Calculated properties

Formula; Symmetry; Case; Functional; Remark; Valence band maximum below the vacuum level [eV]; measured
PtSnS4; C2/m, monoclinic; ultrathin sheet, 2L; PBE+D3(BJ); -; 6.02; -
rutile TiO2; P4_2/mnm, tetragonal; (100) surface, film thickness 4.6 Å; PW91; -; 8.06; TiO2 (P42/mnm): ionisation energy 7.36 eV (single crystal, (001) face, photoelectron spectroscopy)
CdPbTe2; R-3m, rhombohedral; (11-20) surface, film thickness 9.0 Å; DFT (PBE); -; 4.80; -
PtSnS2Se2; Pm, monoclinic; ultrathin sheet, 1 ML; PBE+D3(BJ); doubtful; 5.82; -